Simulation summary

We ran HSE06 on MnSi2 in I4/mcm and found that its calculated E_g is 0.00 eV.
We ran WC on CsH2I in Pmmn (+2.4% biaxial strain in the (001) plane) and found that its calculated E_g is 4.34 eV.
When AlZn2SbSO5 in P1 (on the lattice of ScZn2SbSO5) is calculated with PBE0, the calculated E_g is 2.43 eV.
When Li2PtIn in F-43m is calculated with HSE06, the calculated E_g is 0.00 eV.
When Be3CdZn2Te6 in P3m1 is calculated with GW (G0W0@HSE06), the calculated E_g is 2.38 eV.
When BaAgGa3 in Fmm2 is calculated with HISS, the calculated E_g is 0.00 eV.
When FeB-type HfSi in Pnma (+1.5% biaxial strain in the (100) plane) is calculated with HSE06, the calculated E_g is 0.00 eV.
When ordered Hf0.5Zr0.5Ag in P4mm is calculated with WC, the calculated E_g is 0.00 eV.
When InGaBi2S2 in Cm is calculated with HSE06+D3(BJ), the calculated E_g is 0.76 eV.
We ran HSE12s+SOC on Ti3SnO8 in P-43m and found that its calculated E_g is 4.32 eV.
When Nb3Co2Cu in P-3m1 (+1% uniaxial strain along [11-20]) is calculated with HSE06, the calculated E_g is 0.00 eV.
Experiment gives unstrained PdSe2 (layered pentagonal, Pbca) a band gap of 0.49 eV (300 K, photoconductor spectral response). When PdSe2 in P21/c (-2% biaxial strain in the (001) plane) is calculated with r2SCAN+rVV10, the calculated E_g is 0.70 eV.
When LaPdZnGe2 in I-4m2 is calculated with r²SCAN, the calculated E_g is 0.00 eV.
We ran HSE06 on K2MgH3F in Immm (+2% biaxial strain in the (001) plane) and found that its calculated E_g is 4.63 eV.
When CsNaLiP in R3m is calculated with HSE06, the calculated E_g is 0.71 eV.
We ran PBEsol on CsTl2InBr4 in P2/m (on the lattice of RbTl2InBr4) and found that its calculated E_g is 1.78 eV.
When WMo3Se4Te4 in P3m1 (+3.38% shear strain between [1-100] and [11-20]) is calculated with revPBE0+SOC, the calculated E_g is 1.02 eV.
When Li2GeSe2Te in Imm2 (+3% biaxial strain in the (001) plane, other dimensions held) is calculated with LDA, the calculated E_g is 0.84 eV.
When AlAsO4 in Fd-3m is calculated with HSE06 (remark: doubtful: two programs disagree under PBEsol), the calculated E_g is 4.88 eV.
We ran r2SCAN+D3(BJ) on Na2CdOTe in P4/mmm (remark: doubtful: the gap is so narrow that the bands may be crossed or inverted) and found that its calculated E_g is 0.13 eV.
When NbPtS3Se in Pm is calculated with SCAN+rVV10, the calculated E_g is 0.00 eV.
When ordered Sn0.25Ge0.375Si0.375 in Amm2 is calculated with PBEsol, the calculated E_g is 0.00 eV.
When unstrained ZnGa2GeN4 (alloy, P63mc) is measured, the band gap is 3.02 eV. When ZnGa2GeN4 in I-42m (+3% biaxial strain in the (001) plane) is calculated with mBJ, the calculated E_g is 2.62 eV.
When YSc2InN4 in Pmm2 (-1% biaxial strain in the (010) plane) is calculated with revTPSS, the calculated E_g is 0.73 eV.
We ran HSE06 on ZrMnPt in P4/nmm (remark: not the ground state) and found that its calculated E_g is 0.00 eV.
When SrCuP in P6_3/mmc (on the lattice of BaCuP) is calculated with HSE06 (remark: doubtful), the calculated E_g is 0.52 eV.
When In2Al3N5 in R-3m (-1% uniaxial strain along [11-20]) is calculated with HSE06, the calculated E_g is 3.59 eV.
When KHI2 in R-3m is calculated with vdW-DF2 (remark: doubtful: it relaxed to a cell whose proportions differ from the given one's by over 8%), the calculated E_g is 3.53 eV.
We ran HSE06 on MgAu2S4 in I4_1/a and found that its calculated E_g is 1.41 eV.
We ran PBEsol+DMFT on Ti2C in Fd-3m and found that its calculated E_g is 0.00 eV.
We ran DD-r2SCANH on CsIrTe2 in R-3m and found that its calculated E_g is 1.59 eV.
We ran HSE06 on HfMnAu4 in P4/mmm (at 8 GPa) and found that its calculated E_g is 0.00 eV.